DFT results

* HfAg₂ (No. 129), under 5 GPa: TM volume 17.8 Å³/atom
* Sc₆Ir₃CuAg₂ (No. 71): PET-OMat-S (machine-learned potential) volume 17.9 Å³/atom
* alpha-germanium telluride (No. 160), (10-10) in-plane biaxial strain of -0.8%: DFT-r2SCAN volume 27.6 Å³/atom; vs expt.: unstrained GeTe (Fm-3m): volume = 27.16 Å³/atom (diffraction)
* Ga₂BAs₃ (No. 119), (001) in-plane biaxial strain of -1.5%: DFT-r2SCAN volume 19.2 Å³/atom
* Cu₂MgGeSe₄ (No. 82): SevenNet-l3i5 (machine-learned potential) volume 23.4 Å³/atom
* TlSe-type InGaTe₂: PET-OMAD-S (machine-learned potential) volume 28.4 Å³/atom
* In₇P₆Sb (No. 160): PET-OMAD-S (machine-learned potential) volume 26.6 Å³/atom
* Mg₂Hf₄CN (No. 164): rev-vdW-DF2 volume 17.8 Å³/atom